Calculated properties

DFT (PBEsol) run on CdS (P6_3mc), constrained to the CdSe lattice finished: isotropic shear modulus μ (Hill approximation) = 19.38 GPa, VRH-averaged elastic modulus E = 48.34 GPa, second-order elastic constant C11 = 59.49 GPa, second-order elastic constant C12 = 20.90 GPa, second-order elastic constant C13 = 15.27 GPa [measured: unstrained CdS (B4 (α-ZnS type), P63mc): C11 84.31 GPa (300 K), C12 52.08 GPa (300 K); unstrained CdS (P63mc): C13 51 GPa; unstrained CdS (hexagonal, P63mc): shear modulus 15 GPa (293 K, polycrystal average from single-crystal data), Young's modulus 42 GPa (293 K, polycrystal average from single-crystal data)]
WC run on InGa3O6 (R3), +3% (0001) biaxial strain, out-of-plane dimension fixed finished: harmonic mean of the directional hole effective masses = 1.991 m₀
HSE06 hybrid DFT run on tetragonal perovskite BaTiO3, +2.4% (110) biaxial strain, out-of-plane dimension fixed finished: calculated minimum direct energy gap = 3.733 eV [measured: unstrained BaTiO3 (tetragonal, P4mm): smallest direct gap 3.13 eV (single crystal, 298 K, from k^2 extrapolation, optical absorption edge)]
DFT (PBE) run on SnSiO4 (I4_1md), uniaxial strain ε = -0.5% along [001] finished: electron band mass = 0.27 m₀
PET-OMAD-S (machine-learned potential) run on Hg3Zn3S5Te (P3m1) finished: V/N = 24 Å^3/atom
PET-OMAD-S (machine-learned potential) run on InGaN2 (P-4m2) finished: V/N = 13 Å^3/atom
r2SCAN meta-GGA run on Be2Ti (Fd-3m), at 9 GPa finished: DOS within ~0.2 eV of E_F = 0.329 states/eV per atom, spin polarization near the Fermi level = 40.55 %, largest on-site spin moment = 0.835 Bohr magnetons
DFT (PBEsol) run on VC (P-6m2), (0001) in-plane biaxial strain of +1% finished: lowest zone-center optical phonon frequency (negative if imaginary) = 515.5 cm-1